We ran HISS on La2AsSe in P4/mmm and found that its volume is 28.8 Å³ per atom. We ran optB88-vdW on CsIrSe2 in P6_3/mmc, No. 194 (remark: without LO-TO splitting) and found that its highest-frequency Γ mode without LO–TO splitting is 206 1/cm. We ran PET-OMAD-S (machine-learned potential) on Pb2CaBiBr2Cl in P4/mmm and found that its G_VRH is 11.55 GPa, its isotropic Young's modulus in the Voigt–Reuss–Hill (VRH) scheme is 30.95 GPa, its C11 is 67.12 GPa, its C12 is 22.28 GPa, its C13 is 11.18 GPa and its C33 is 67.13 GPa. When SrCu2Ga in C2/m, No. 12 is calculated with PBEsol, the frequency of the highest optical mode at Γ in the computed cell is 233.0 1/cm. When Cs3InCl6 in R-3, No. 148 is calculated with Hartree-Fock, the volume is 41.7 Å³ per atom. We ran r2SCAN-L on PbNbO3 in Pm-3m, No. 221 (on the lattice of BaNbO3) and found that its electronic density of states near the Fermi level (within about 0.2 eV) is 0.421 states/eV per atom. Experiment gives CF5NS2 (P-1) at ambient pressure a volume of 15.72 Å³/atom (diffraction). When CF5NS2 in P-1, No. 2 (at 4 GPa) is calculated with HSE06+D3(BJ), the volume is 12.4 Å³ per atom. We ran rVV10 on ZrTeH2 in R-3m, No. 166 and found that its min. optical phonon freq. at Γ (imag. as negative) is 43.24 1/cm. We ran rVV10 on K2ThBr6 in P-31m, No. 162 (+2% uniaxial strain along [11-20]) (remark: without LO-TO splitting) and found that its highest-frequency Γ mode without LO–TO splitting is 170 1/cm. When In2Se in P-3m1, No. 164 (-1% biaxial strain in the (11-20) plane) is calculated with r2SCAN, the volume is 27.0 Å³ per atom. We ran LDA on Co2Al2SiGe in Imma, No. 74 (remark: doubtful: it includes the strain energy of another functional's geometry) and found that its E_form is -0.48 eV atom⁻¹. We ran HSEsol on Ba2AuCu in R3m, No. 160 (-2.4% uniaxial strain along [1-100]) and found that its calculated band gap is 0.00 eV. We ran BEEF-vdW on NiAs-type AlAs in P63/mmc (+2% uniaxial strain along [0001], other dimensions held) and found that its min. optical phonon freq. at Γ (imag. as negative) is 130.1 1/cm. When CaNi4O8 in R-3m, No. 166 (+0.5% biaxial strain in the (0001) plane) is calculated with optB86b-vdW+U, the magnetic moment per atom is 0.15 μB per atom. We ran SevenNet-0 (machine-learned potential) on KTiF2BrCl in I4/mmm, No. 139 and found that its bulk modulus B is 40 GPa. We ran r2SCAN on Ta2HfC2Si in I4mm, No. 107 (on the lattice of Ta2NbC2Si) and found that its electronic density of states near the Fermi level (within about 0.2 eV) is 0.314 states/eV per atom. We ran SevenNet-l3i5 (machine-learned potential) on Cd2GeTe4 in I-4, No. 82 and found that its min. optical phonon freq. at Γ (imag. as negative) is 43.52 1/cm. We ran HSE06 on Ga2GeTe in I-42d, No. 122 (+2% biaxial strain in the (001) plane) and found that its calculated minimum direct energy gap is 0.761 eV, its strain energy per atom is 5.777 meV/atom and its direction-averaged in-plane stress σ_ip (positive for tension) is 1.679 GPa. When Zr4C3N in Pm-3m, No. 221 is calculated with PBEsol, the e-ph coupling constant is 0.359 and the electronic mean free path at T = 300 K is 10.57 nm. We ran r2SCAN+D3(BJ) on MoPd3Zn2 in P4/mmm and found that its electronic density of states near the Fermi level (within about 0.2 eV) is 0.455 states/eV per atom. When Ti2V3Mn in R-3m, No. 166 is calculated with HSE06, the volume is 13.9 Å³ per atom. When In4NAs2Bi in I-4, No. 82 is calculated with r2SCAN, the E_form is -0.10 eV atom⁻¹. When TaAlPt3 in Cmcm is calculated with r2SCAN, the electronic density of states near the Fermi level (within about 0.2 eV) is 0.310 states/eV per atom. When Zr2S2SeTe in P3m1, No. 156 is calculated with r2SCAN+rVV10, the electronic density of states near the Fermi level (within about 0.2 eV) is 0.228 states/eV per atom. When TaVAl in Imma, No. 74 is calculated with PBEsol+DMFT, the largest screened d-shell local moment in the paramagnetic phase is 0.238 μB, the maximum instantaneous local moment of a d shell is 1.882 μB and the mass enhancement m*/m is 1.163. When LaAgSb in P63/mmc is calculated with r2SCAN, the E_form is -0.85 eV atom⁻¹. When Ti2PtS4Se2 in C2/m, No. 12 (on the lattice of Sn2PtS4Se2) is calculated with HSE06+D3(BJ), the calculated minimum direct energy gap is 0.603 eV. We ran r2SCAN+rVV10 on Pb4SnS4Se in R3m, No. 160 and found that its E_form is -0.67 eV atom⁻¹. We ran PET-OMat-S (machine-learned potential) on Ba2VS2Se2 in I4/mmm, No. 139 (remark: without LO-TO splitting) and found that its highest-frequency Γ mode without LO–TO splitting is 277 1/cm. We ran PBEsol on LaSc2InN4 in Pmmm (remark: without LO-TO splitting) and found that its highest-frequency Γ mode without LO–TO splitting is 598 1/cm. We ran PBEsol on BeZnGe2N4 in I-4, No. 82 and found that its C13 is 144.7 GPa, its C33 is 300.1 GPa, its C44 is 164.5 GPa, its VRH Poisson's ratio is 0.243, its longitudinal acoustic velocity (polycrystalline average) is 7.886 km s⁻¹ and its transverse elastic wave velocity in the polycrystal is 4.592 km s⁻¹. We ran HSE06 on Ta3Cr2 in I4/mmm and found that its min. optical phonon freq. at Γ (imag. as negative) is -68.04 1/cm.